Computed values

According to PET-OMat-S (machine-learned potential), B1 LaSe (+1% isotropic strain within the (001) plane) has an E$_{strain}$ of 3.115 meV per atom and an average in-plane stress (tensile positive) of 1.699 GPa.
According to GGA-PBEsol, tetragonal magnesium zinc selenide (MgZn$_2$Se$_3$) in No. 119 has a single-crystal elastic constant C13 of 49.17 GPa, a single-crystal elastic constant C33 of 79.45 GPa, a single-crystal elastic constant C44 of 29.58 GPa, a Hill-averaged Poisson ratio of 0.330, a longitudinal wave velocity of the polycrystalline aggregate of 4.395 km s⁻¹ and a v$_t$ (polycrystal) of 2.212 km s⁻¹.
At the DFT-LDA level, trigonal ordered Ta$_{0.5}$Nb$_{0.5}$C in No. 164 shows a density of states within about 0.2 eV of the Fermi energy of 0.444 states/eV per atom, a ⟨v$_F$⟩ of 4.375 10⁵ m/s, a Hill shear modulus of 173.2 GPa, a VRH-averaged elastic modulus E of 439.4 GPa, a single-crystal elastic constant C11 of 534.9 GPa and a single-crystal elastic constant C12 of 149.1 GPa.
At the EAM (force field) level, tetragonal intermetallic PtAl$_4$ in No. 139 shows a compression modulus of 104 GPa.
According to r²SCAN, rhombohedral copper gallium sulfide (CuGaS$_2$) in No. 166 has a density ρ of 4.259 g/cc, an average nearest-neighbor distance ⟨d$_{NN}$⟩ of 2.207 Å, a lattice parameter a of 3.599 Å, a c lattice constant of 20.59 Å and an average distance from the S site to its 4 nearest neighbors of 2.372 Å. Experimentally, CuGaS2 (gallite, I-42d) has a density of 4.4 g/cm³.
According to GGA-PBE, tetragonal palladium sulfide (PdS) in No. 131 (remark: without LO-TO splitting) has a maximum zone-center phonon frequency (no LO-TO splitting) of 390 cm⁻¹. In experiments on PdS (tetragonal PdS, P42/m), the highest zone-centre phonon is 400.1 cm⁻¹ (ceramic, 10 K, Raman scattering).
According to PET-MAD-S 1.6 (machine-learned potential), trigonal intermetallic InAuAgSn in No. 156 has a volume of 22.9 Å^3/atom.
At the DFT-LDA level, tetragonal scandium indium nitride (Sc$_2$InN$_3$) in No. 139 (-0.75% isotropic strain within the (001) plane) (remark: doubtful) shows an average electron effective mass of 0.26 m_e.
According to GGA-PBE, trigonal hafnium titanium carbide (Hf$_2$TiC$_3$) in No. 164 has a volume of 11.8 Å^3/atom.
At the GGA-PBEsol level, cubic intermetallic RuPtAgGa in No. 216 shows a lowest zone-center optical phonon frequency (negative if imaginary) of 128.5 cm⁻¹, a total EPC strength λ of 0.402 and an average distance an electron travels between collisions at 300 K of 4.534 nm.
According to r²SCAN, β-Sn in I41/amd (+3% biaxial strain in the (001) plane) has a lowest zone-center optical phonon frequency (negative if imaginary) of 41.32 cm⁻¹.
According to GGA-PBEsol, cubic intermetallic TaWNb$_2$ in No. 216 has a lowest zone-center optical phonon frequency (negative if imaginary) of 162.7 cm⁻¹, a total EPC strength λ of 0.649 and an average distance an electron travels between collisions at 300 K of 5.808 nm.